Simulation summary

Ca3Ni4Sn4 (I-43m, no. 217), Ca_Sn⁰, 33-atom cell
functional: r²SCAN+rVV10
density of states N(E) averaged over approximately EF ± 0.4 eV: 0.580 states/eV per atom

Sr5Ta4O15 (P-3m1, no. 164)
functional: hybrid DFT (HSE06)
E_f: -3.16 eV per atom

LaMn2SiN (Cmcm, no. 63)
functional: DFT (r2SCAN)
remark: not the ground state
density of states N(E) averaged over approximately EF ± 0.2 eV: 0.768 states/eV per atom
DOS spin polarization near EF: 30.19 %
largest local spin magnetic moment μ_spin: 2.359 μB

La2Ni4P3 (100) surface (I-4m2, no. 119), 5.9 Å film
functional: hybrid DFT (HSE06)
work function φ: 3.77 eV

Ti2Te3 (R-3, no. 148), V_Ti⁰ (8-fold site), 30-atom cell
functional: hybrid DFT (HSE06)
density of states N(E) averaged over approximately EF ± 0.4 eV: 0.493 states/eV per atom

Sc3CAs (Cmcm, no. 63), As_i⁰, 30-atom cell
functional: DFT (r2SCAN)
density of states N(E) averaged over approximately EF ± 0.4 eV: 0.598 states/eV per atom

TiCo4Al3 (I4/mmm)
functional: PBEsol+SOC
density of states N(E) averaged over approximately EF ± 0.4 eV: 0.597 states/eV per atom
largest local spin magnetic moment μ_spin: 0.284 μB
maximum absolute local orbital moment: 0.007 μB

Zr2S3Se (C2/m), Te substituting for Se, 1 in 6
functional: PET-OMat-S (machine-learned potential)
remark: doubtful: it includes the strain energy of another functional's geometry
energy of substitution: 0.72 eV

HfCoPtIn (R3m, no. 160), Ge_In, 1 in 8
functional: DFT (PBEsol)
density of states N(E) averaged over approximately EF ± 0.4 eV: 0.527 states/eV per atom
DOS spin polarization near EF: -0.36 %
net spin magnetic moment per cell: 0.162 μB
largest local spin magnetic moment μ_spin: 1.212 μB

Au2HgGeS4 (Pmn21)
functional: DFT (r2SCAN)
a: 7.829 Å
lattice parameter b: 7.145 Å
c-axis length: 6.748 Å
density: 6.998 g/cm^3
average nearest-neighbor distance: 2.296 Å
average nearest-neighbor distance around Hg (CN = 6): 2.798 Å

phi-AgIn2, Ta_In, 1 in 16
functional: v2-sregTM
density of states N(E) averaged over approximately EF ± 0.4 eV: 0.462 states/eV per atom

MgTaIr2 (P4/mmm, no. 123)
functional: DFT (PBEsol)
average volume per atom: 15.4 Å^3/atom

NiAg2Al5 (R3m, no. 160), Zn_Ag (next to 6 Ag and 6 Al), 1 in 8
functional: HISS
density of states N(E) averaged over approximately EF ± 0.4 eV: 0.291 states/eV per atom

Sc2Se3 (R-3c)
functional: SevenNet-l3i5+D3(BJ) (machine-learned potential)
elastic modulus C44: 27.38 GPa
maximum zone-centre vibrational frequency of the computational cell: 289.0 cm^-1
Poisson's ratio (Voigt–Reuss–Hill average): 0.354
aggregate compressional wave velocity VP: 4.788 km s⁻¹
isotropic aggregate VS: 2.278 km s⁻¹
ΘD (elastic): 265.4 K

Hg4Sr3ZnO8 (R-3m, no. 166)
functional: r²SCAN+D3(BJ)
electron effective mass m*: 0.58 m_0

Pd5SnSi (P4/mmm, no. 123), V_Sn⁰, 28-atom cell, from the pure elements
functional: optB88-vdW
remark: doubtful: it includes the strain energy of another functional's geometry
defect formation energy: 2.50 eV

BaAgVTe3 (P21/m), (001) surface, 9.5 Å film
functional: hybrid DFT (HSE06)
E_vac − E_VBM: 5.20 eV

La3Ag3In (P-1)
functional: DFT (r2SCAN)
a: 4.619 Å
lattice parameter b: 6.088 Å
c-axis length: 15.31 Å

HfSiO4 (I41/amd), Pd substituting for Si, 1 in 8
functional: hybrid DFT (HSE06)
calculated maximum bandgap in the neighbourhood of the Fermi energy: 3.637 eV
calculated energy gap between occupied and unoccupied states: 2.757 eV
lab value: undoped HfSiO4 (amorphous): band gap 6.0 eV

Sr2LaTaO6 (P21/c, no. 14), Sc_La, 1 in 4
functional: DFT (PBEsol)
energy of substitution: -0.66 eV

Ti2AlC (11-20) surface (R3m, no. 160), 9.1 Å film
functional: HISS
work function φ: 2.98 eV

ordered CdSe0.2Te0.8 (100) surface (I-4m2, no. 119), 9.1 Å film
functional: HSE03
calculated energy band gap: 1.91 eV
lab value: bulk CdSe0.2Te0.8 (alloy, F-43m): band gap 1.43 eV (photoluminescence)

Sr4Ca3, (110) film, about 10 Å thick ({110} on the underlying cubic axes)
functional: BEEF-vdW
density of states N(E) averaged over approximately EF ± 0.2 eV: 1.377 states/eV per atom

VMo4Si3, thin (101)-oriented layer, about 11 Å thick (on the ordered crystal's own axes), with W for the outermost Mo
functional: hybrid DFT (HSE06)
work function φ: 4.45 eV

KScSe2 (11-20) surface (R3m, no. 160), 13.8 Å film
functional: DFT (r2SCAN)
E_vac − E_VBM: 4.54 eV

chalcopyrite MgSiP2, Zn_Si, 1 in 16
functional: DFT (r2SCAN)
calculated maximum bandgap in the neighbourhood of the Fermi energy: 1.424 eV
calculated energy gap between occupied and unoccupied states: 0.000 eV
lab value: undoped MgSiP2 (chalcopyrite, I-42d): band gap 2.34 eV (UV-vis-NIR transmittance)

Cd8Se5Te3 (Pm), Sb substituting for Se (site 1 of 5), 1 in 10
functional: DFT-LDA
remark: doubtful: it includes the strain energy of another functional's geometry
energy of substitution: 1.93 eV

Ba2PtAs2 (C2/m)
functional: DFT (r2SCAN)
a: 12.17 Å
lattice parameter b: 4.295 Å
c-axis length: 11.71 Å
density: 7.091 g/cm^3
average nearest-neighbor distance: 2.839 Å
β (conventional cell): 108.6 °

CrPO5 (Cc, no. 9), V_P⁰, 28-atom cell, from the pure elements
functional: r²SCAN+rVV10
defect formation energy: 11.20 eV

ZrAsS (C2/m), neutral N interstitial, 30-atom cell, from the pure elements
functional: r²SCAN+SOC
remark: doubtful: it includes the strain energy of another functional's geometry
defect formation energy: 0.92 eV

Fe4ZnGa (C2/m)
functional: optB88-vdW
magnetization M: 1.49 μ_B/atom

Mg3ZnAl3Ge2 (P31m, no. 157), Zn_Al⁰, 27-atom cell, from the pure elements
functional: DFT-LDA
remark: doubtful: it includes the strain energy of another functional's geometry
defect formation energy: -0.05 eV